LDA run on zinc-blende manganese monotelluride (remark: not the ground state) finished: net magnetization = 2.16 Bohr magnetons per atom
HSE06 run on trigonal CuRhF6 in P-31c finished: net magnetization = 0.25 Bohr magnetons per atom
HSEsol run on rhombohedral Co3CuAl3 in R3m finished: net magnetization = 0.73 Bohr magnetons per atom
AM05 run on tetragonal MnRh2In in P4/mmm, +2% biaxial strain in the (001) plane, other dimensions held finished: net magnetization = 1.12 Bohr magnetons per atom
PBEsol run on monoclinic Co6PtNi in C2/m, -2.4% uniaxial strain along [100] finished: net magnetization = 1.38 Bohr magnetons per atom
HSE06 run on MnO in R-3m, -3.6% biaxial strain in the (0001) plane finished: net magnetization = 0.00 Bohr magnetons per atom
OFR2 run on CoPt2Cu2 in P-3m1, +2.4% uniaxial strain along [0001] finished: net magnetization = 0.44 Bohr magnetons per atom
HSE06 run on hexagonal UPt2Sn in P6_3/mmc, +2.4% biaxial strain in the (0001) plane, other dimensions held finished: net magnetization = 0.56 Bohr magnetons per atom
r2SCAN run on tetragonal Fe3Ni2 in P4/mmm finished: net magnetization = 1.96 Bohr magnetons per atom; vs experiment: Fe0.6Ni0.4 (alloy, Fm-3m): saturation moment per atom 1.8 μB (experimental value quoted from Swartzendruber et al.)
LDA run on orthorhombic MnFe5CoNi in Immm finished: net magnetization = 1.95 Bohr magnetons per atom
AK13 run on monoclinic Ca2MnSbO6 in C2/m, +1.2% shear strain between [001] and [010] (remark: not the ground state) finished: net magnetization = 0.40 Bohr magnetons per atom
LDA run on cubic NiRhPdGa in F-43m, +2% biaxial strain in the (001) plane, other dimensions held finished: net magnetization = 0.18 Bohr magnetons per atom
WC run on cubic HfMnCoRh in F-43m finished: net magnetization = 1.25 Bohr magnetons per atom
HSE06 run on rhombohedral ordered RbMo0.5W0.5Cl6 in R-3m, +4.5% biaxial strain in the (0001) plane finished: net magnetization = 0.00 Bohr magnetons per atom
WC run on tetragonal uranium diantimonide (USb2) in P4/nmm, +1.5% uniaxial strain along [100], other dimensions held finished: net magnetization = 0.00 Bohr magnetons per atom
optB88-vdW run on monoclinic La2FeAlO6 in C2/m, +3% biaxial strain in the (001) plane finished: net magnetization = 0.50 Bohr magnetons per atom
r2SCAN-L run on hexagonal V3Ir3Ge2Si in P-62m, on the lattice of Nb3Ir3Ge2Si finished: net magnetization = 0.64 Bohr magnetons per atom
rSCAN run on FePt6Zn in P4/mmm finished: net magnetization = 0.58 Bohr magnetons per atom
PBEsol run on LaCoPbN in P4/nmm finished: net magnetization = 0.13 Bohr magnetons per atom
PBEsol run on rhombohedral V5C4N in R-3m, on the lattice of Nb5C4N finished: net magnetization = 0.11 Bohr magnetons per atom
TASK run on SrCrF4 in I4/mcm, spins alternating (101) planes finished: net magnetization = 0.00 Bohr magnetons per atom
PBEsol run on tetragonal Co5Al4Si in P4/mmm finished: net magnetization = 0.12 Bohr magnetons per atom
PBEsol run on trigonal Ba3SrIr2O9 in P-3m1 finished: net magnetization = 0.26 Bohr magnetons per atom
r2SCAN run on RhNi3Pd2 in P4/mmm finished: net magnetization = 0.72 Bohr magnetons per atom
HSE06 run on NpH2 in Fm-3m, +1.6% biaxial strain in the (001) plane (remark: not the ground state) finished: net magnetization = 1.18 Bohr magnetons per atom
PBEsol run on monoclinic VZn2 in C2/m, on the lattice of VAu2 finished: net magnetization = 0.79 Bohr magnetons per atom
LDA run on calcite-type FeBO3 in R-3c, -2% uniaxial strain along [0001] finished: net magnetization = 0.00 Bohr magnetons per atom
HSE06 run on triclinic manganese fluorotitanate (MnTiF6) in P-1, -3% biaxial strain in the (010) plane finished: net magnetization = 0.00 Bohr magnetons per atom
vdW-DF-cx run on cubic TiFe4Ir in F-43m, +2.4% uniaxial strain along [001], other dimensions held finished: net magnetization = 1.17 Bohr magnetons per atom
LDA run on tetragonal Ba3NiN2O in P4/mmm finished: net magnetization = 0.19 Bohr magnetons per atom
HSE06 run on rhombohedral IrCo2NiGa4 in R-3m finished: net magnetization = 0.35 Bohr magnetons per atom
PBEsol run on tetragonal IrPtNiGa in P4/nmm finished: net magnetization = 0.24 Bohr magnetons per atom